| Formula | Space group | System | Theory | Remark | Result | measured |
|---|---|---|---|---|---|---|
| In₅P₄Sb | Imm2 | - | DFT-r2SCAN | - | a-axis lattice constant 4.266 Å; lattice constant b 21.35 Å; c-axis lattice parameter 6.022 Å; theoretical density 4.964 g/cc; average nearest-neighbour interatomic distance 2.582 Å; minimum distance from In to its nearest neighbors 2.555 Å | - |
| Mg₂V₂O₇ | C2/m | (100)-plane biaxial strain: -0.5% | DFT-r2SCAN | - | a-axis lattice constant 6.415 Å; lattice constant b 8.567 Å; c-axis lattice parameter 4.916 Å; theoretical density 3.304 g/cc; average nearest-neighbour interatomic distance 1.771 Å; minimum distance from Mg to its nearest neighbors 2.052 Å | unstrained Mg2V2O7 (triclinic, P-1): density 3.26 g/cm³ (from X-ray cell) |
| CuSiAsS | R3m | - | DFT-r2SCAN | - | a-axis lattice constant 3.774 Å; c-axis lattice parameter 18.50 Å; theoretical density 4.337 g/cc; average nearest-neighbour interatomic distance 2.217 Å | - |
| AgZn₂GaS₄ | I-42m | - | DFT-r2SCAN | - | a-axis lattice constant 5.553 Å; c-axis lattice parameter 10.64 Å; theoretical density 4.420 g/cc; average nearest-neighbour interatomic distance 2.328 Å; mean nearest-neighbour (NN) distance of zinc for a coordination number of 4 2.348 Å | - |
| 3R-CuAlO₂ | - | - | DFT-PBEsol | - | a-axis lattice constant 2.850 Å; c-axis lattice parameter 16.90 Å; theoretical density 5.135 g/cc; average nearest-neighbour interatomic distance 1.865 Å | a = 2.863, c = 16.979 Å (diffraction), density 5.104 g/cm³ (rhombohedral, X-ray) |
| MgZnO₂ | P3m1 | (0001)-plane biaxial strain: -2% | DFT-r2SCAN | - | a-axis lattice constant 3.194 Å; c-axis lattice parameter 10.50 Å; theoretical density 4.357 g/cc; average nearest-neighbour interatomic distance 1.956 Å; minimum distance from O to its nearest neighbors 1.943 Å; longest center-to-vertex distance in the O coordination polyhedron 1.977 Å | - |
| In₃Ga₂As₄Sb | R3m | - | DFT-r2SCAN | - | a-axis lattice constant 4.260 Å; c-axis lattice parameter 52.46 Å; theoretical density 5.470 g/cc; average nearest-neighbour interatomic distance 2.558 Å; minimum distance from As to its nearest neighbors 2.454 Å; longest center-to-vertex distance in the As coordination polyhedron 2.650 Å | - |
| Cd₈S₆SeTe | R3m | - | DFT-r2SCAN | - | a-axis lattice constant 4.236 Å; c-axis lattice parameter 83.15 Å; theoretical density 5.006 g/cc; average nearest-neighbour interatomic distance 2.573 Å; minimum distance from Se to its nearest neighbors 2.629 Å; longest center-to-vertex distance in the Se coordination polyhedron 2.632 Å | - |
| RhGeO₄ | Cmmm | uniaxially strained by +1% along [010] | DFT-r2SCAN | - | a-axis lattice constant 6.318 Å; lattice constant b 6.388 Å; c-axis lattice parameter 2.973 Å; theoretical density 6.630 g/cc; average nearest-neighbour interatomic distance 1.905 Å; minimum distance from Rh to its nearest neighbors 1.958 Å | - |
| TeBr3 | Cm | at 1 GPa | HSE06+D3 | - | a-axis lattice constant 6.727 Å; lattice constant b 11.66 Å; c-axis lattice parameter 7.087 Å; theoretical density 4.633 g/cc; average nearest-neighbour interatomic distance 2.613 Å; minimum distance from Br to its nearest neighbors 2.538 Å | - |
| TaNbBi2 | Pmm2 | -1% biaxial strain in the (010) plane | DFT-r2SCAN | - | a-axis lattice constant 3.779 Å; lattice constant b 3.869 Å; c-axis lattice parameter 12.46 Å; theoretical density 12.61 g/cc; average nearest-neighbour interatomic distance 2.864 Å; minimum distance from Nb to its nearest neighbors 2.867 Å | - |
| Pt₃Cu₂ | R-3m | P = 8 GPa | DFT-r2SCAN | - | a-axis lattice constant 2.691 Å; c-axis lattice parameter 32.34 Å; theoretical density 17.50 g/cc; average nearest-neighbour interatomic distance 2.603 Å | - |
| Al₂BPAs₂ | P3m1 | P = 12 GPa | DFT-r2SCAN | - | a-axis lattice constant 3.600 Å; c-axis lattice parameter 9.156 Å; theoretical density 3.969 g/cc; average nearest-neighbour interatomic distance 2.181 Å; minimum distance from P to its nearest neighbors 2.150 Å; longest center-to-vertex distance in the P coordination polyhedron 2.286 Å | - |
| In₅N₄P | R3m | P = 5 GPa | DFT-r2SCAN | - | a-axis lattice constant 3.585 Å; c-axis lattice parameter 44.92 Å; theoretical density 6.585 g/cc; average nearest-neighbour interatomic distance 2.172 Å; minimum distance from P to its nearest neighbors 2.424 Å; longest center-to-vertex distance in the P coordination polyhedron 2.519 Å | - |
| ScCo₄Zn | F-43m | uniaxially strained by +3% along [111] | DFT-r2SCAN | - | a-axis lattice constant 6.787 Å; theoretical density 7.359 g/cc; average nearest-neighbour interatomic distance 2.514 Å; minimum distance from Zn to its nearest neighbors 2.783 Å; longest center-to-vertex distance in the Zn coordination polyhedron 2.980 Å; avg. transverse strain εT -0.946 % | - |
| MgAlB₄ | P6/mmm | - | DFT-r2SCAN | - | a-axis lattice constant 3.030 Å; c-axis lattice parameter 6.716 Å; theoretical density 2.939 g/cc; average nearest-neighbour interatomic distance 1.975 Å | a = 3.052, c = 6.711 Å (powder XRD) |
| Ag₄LiI₅ | R-3m | - | DFT-r2SCAN | - | a-axis lattice constant 4.325 Å; c-axis lattice parameter 52.85 Å; theoretical density 6.243 g/cc; average nearest-neighbour interatomic distance 3.051 Å | - |
| AlSiCN | P3m1 | at 4 GPa | DFT-r2SCAN | - | a-axis lattice constant 3.072 Å; c-axis lattice parameter 4.987 Å; theoretical density 3.304 g/cc; average nearest-neighbour interatomic distance 1.836 Å; minimum distance from Si to its nearest neighbors 1.800 Å; longest center-to-vertex distance in the Si coordination polyhedron 1.859 Å | - |
| ZrSeTe | C2/m | - | r²SCAN+rVV10 | - | a-axis lattice constant 14.50 Å; lattice constant b 3.895 Å; c-axis lattice parameter 6.733 Å; theoretical density 5.769 g/cc; average nearest-neighbour interatomic distance 2.756 Å; β angle of the conventional unit cell 115.6 deg | - |
| Ga2AlAs3 | P3m1 | +1.2% biaxial strain in the (0001) plane | DFT-HSE06 | - | a-axis lattice constant 4.057 Å; c-axis lattice parameter 19.70 Å; theoretical density 4.627 g/cc; average nearest-neighbour interatomic distance 2.474 Å; minimum distance from Al to its nearest neighbors 2.474 Å; longest center-to-vertex distance in the Al coordination polyhedron 2.474 Å | - |
| MgSe₂ | R-3m | (0001)-plane biaxial strain: +2.4% | DFT-HSE06 | - | a-axis lattice constant 4.285 Å; c-axis lattice parameter 14.58 Å; theoretical density 3.917 g/cc; average nearest-neighbour interatomic distance 2.503 Å; minimum distance from Se to its nearest neighbors 2.369 Å; longest center-to-vertex distance in the Se coordination polyhedron 2.369 Å | - |
| CaNiIn₂ | Cmcm | - | DFT-r2SCAN | - | a-axis lattice constant 4.311 Å; lattice constant b 10.47 Å; c-axis lattice parameter 7.552 Å; theoretical density 6.397 g/cc; average nearest-neighbour interatomic distance 2.724 Å; mean nearest-neighbour (NN) distance of nickel for a coordination number of 9 2.824 Å | - |
| fcc Pd | - | uniaxially strained by -0.8% along [111] | DFT-r2SCAN | - | a-axis lattice constant 3.906 Å; theoretical density 11.87 g/cc; average nearest-neighbour interatomic distance 2.752 Å; minimum distance from Pd to its nearest neighbors 2.752 Å; longest center-to-vertex distance in the Pd coordination polyhedron 2.772 Å; avg. transverse strain εT 0.286 % | unstrained Pd (fcc, Fm-3m): a = 3.89 Å (298 K), density 11.97 g/cm³ |
| YPd2Al | P63/mmc | at 12 GPa | DFT-r2SCAN | - | a-axis lattice constant 4.241 Å; c-axis lattice parameter 8.804 Å; theoretical density 7.961 g/cc; average nearest-neighbour interatomic distance 2.629 Å; minimum distance from Y to its nearest neighbors 2.864 Å; longest center-to-vertex distance in the Y coordination polyhedron 2.917 Å | YPd2Al (P63/mmc) at ambient pressure: a = 4.339, c = 9.105 Å (single crystal, single-crystal X-ray diffraction) |
| Mg₃BN₃ | P4/mmm | P = 10 GPa | DFT-r2SCAN | - | a-axis lattice constant 3.006 Å; c-axis lattice parameter 7.678 Å; theoretical density 3.010 g/cc; average nearest-neighbour interatomic distance 1.723 Å; minimum distance from Mg to its nearest neighbors 1.980 Å; longest center-to-vertex distance in the Mg coordination polyhedron 2.190 Å | Mg3BN3 (tetragonal, high-pressure phase): density 2.75 g/cm³ |
| BaPdGe₃ | I4mm | P = 1 GPa | DFT-r2SCAN | - | a-axis lattice constant 4.569 Å; c-axis lattice parameter 10.31 Å; theoretical density 7.121 g/cc; average nearest-neighbour interatomic distance 2.722 Å; minimum distance from Ba to its nearest neighbors 3.408 Å; longest center-to-vertex distance in the Ba coordination polyhedron 3.648 Å | BaPdGe3 (I4mm) at ambient pressure: a = 4.551 Å (single crystal, single-crystal X-ray diffraction) |
| SrAl₄S₇ | C2/c | uniaxially strained by -2% along [010] | DFT-r2SCAN | - | a-axis lattice constant 16.53 Å; lattice constant b 10.67 Å; c-axis lattice parameter 6.832 Å; theoretical density 2.411 g/cc; average nearest-neighbour interatomic distance 2.287 Å; minimum distance from Sr to its nearest neighbors 2.943 Å | - |
| NbSe2 | R-3m | - | r²SCAN+D3(BJ) | - | a-axis lattice constant 3.474 Å; theoretical density 6.210 g/cc; average nearest-neighbour interatomic distance 2.599 Å; mean nearest-neighbour (NN) distance of niobium for a coordination number of 6 2.599 Å | NbSe2 (hexagonal, high-temperature form): density 6.46 g/cm³ |
| V₆Mo | R-3 | (0001)-plane biaxial strain: +1.5% | DFT-r2SCAN | - | a-axis lattice constant 11.36 Å; c-axis lattice parameter 2.572 Å; theoretical density 6.960 g/cc; average nearest-neighbour interatomic distance 2.569 Å; longest center-to-vertex distance in the V coordination polyhedron 3.056 Å; out-of-plane strain ε⊥ for the (0001) orientation -2.115 % | - |
| Rb₂HgBr₃Cl | Cm | - | DFT-r2SCAN | doubtful: two programs disagree under PBEsol | a-axis lattice constant 15.39 Å; lattice constant b 4.520 Å; c-axis lattice parameter 8.233 Å | - |
| RuCoAl | Cmcm | +0.8% biaxial strain in the (001) plane | DFT-r2SCAN | - | a-axis lattice constant 4.250 Å; lattice constant b 8.768 Å; c-axis lattice parameter 4.203 Å; theoretical density 7.930 g/cc; average nearest-neighbour interatomic distance 2.471 Å; minimum distance from Co to its nearest neighbors 2.465 Å | - |
| LiCdInSe₃ | Cm | - | DFT-r2SCAN | - | a-axis lattice constant 14.09 Å; lattice constant b 4.235 Å; c-axis lattice parameter 6.019 Å; theoretical density 4.812 g/cc; average nearest-neighbour interatomic distance 2.557 Å; β angle of the conventional unit cell 115.2 deg | - |